Computed values

formula  space group  system  measured  method  remark  result
Mn2RuAl3  Pmma  (010) surface  -  r2SCAN  -  surface energy 1.71 J/m2
β-SiB<sub>3</sub>  -  (010)-oriented surface  -  r2SCAN  may be polar  surface energy 2.09 J/m2
orthorhombic La<sub>4</sub>CoO<sub>8</sub> (lanthanum cobalt oxide)  Cmmm, no. 65  -  -  DFT (HSE06)  -  band gap of the HSE06 run from which G0W0 starts 2.40 eV
monoclinic Zn<sub>2</sub>Sn<sub>2</sub>SbP<sub>3</sub>  C2, no. 5  (110)-oriented surface  -  r2SCAN  may be polar  surface energy 0.70 J/m2
orthorhombic Sc<sub>2</sub>SbO  Pmmn, no. 59  -  -  derived from r2SCAN and from the RPA on formation and cohesion (on r2SCAN's orbitals)  -  disagreement between the RPA's formation energy and the functional's 0.06 eV per atom
monoclinic ordered Sc<sub>0.25</sub>Al<sub>0.75</sub>N  Cm, no. 8  -  -  r2SCAN  -  mean linear thermal expansion at 300 K in the full quasi-harmonic approximation by r2SCAN 3.3 10⁻⁶/K; share of the positive part of the expansion at 300 K that modes with a negative Grüneisen parameter cancel, by r2SCAN 7 %
rhombohedral Tl<sub>4</sub>HfTe<sub>4</sub> (thallium hafnium telluride)  R-3, no. 148  -  -  r2SCAN+rVV10  -  bulk modulus 28 GPa
CrBrCl2  C2/m  -  -  r2SCAN+rVV10  -  shear modulus 14 GPa; Young's modulus 35 GPa
monoclinic AgBi<sub>5</sub>S<sub>8</sub> (silver bismuth sulfide)  C2/m, no. 12  -  -  HSE06  -  Young's modulus in HSE06 44 GPa; shear modulus 17 GPa; bulk modulus 36 GPa; shear modulus of the softest plane and direction 7.6 GPa; least Poisson's ratio over all directions -0.071
tetragonal intermetallic ZrNbGa  I4/mmm, no. 139  -  -  PBEsol+DMFT at 600 K with a fixed double counting, paramagnetic  -  paramagnet's gap by DMFT 0.0 eV; mass enhancement by DMFT 1.05; electronic heat capacity coefficient γ by DMFT, per formula unit 7.0 mJ/(mol K²); largest instantaneous local moment along one axis by DMFT 1.73 μB; paramagnet's largest lasting local moment along one axis by DMFT 0.12 μB
triclinic AuCrO<sub>4</sub> (gold chromium oxide)  P-1, no. 2  -  -  r2SCAN+U  -  formation energy -1.00 eV/atom
cubic SiF<sub>4</sub>  F-43m, no. 216  -  SiF4 (I-43m): volume 15.83 Å³/atom (diffraction)  r2SCAN  -  volume 27.8 Å³/atom